Calculated properties

| Formula | Space group | observed | Method | Theoretical direct band gap [eV] |
|---|---|---|---|---|
| hafnium(IV) selenide | P21/c | HfSe2 (1T, P-3m1): smallest direct gap = 2.02 eV (reflectivity) | r2SCAN meta-GGA | 1.271 |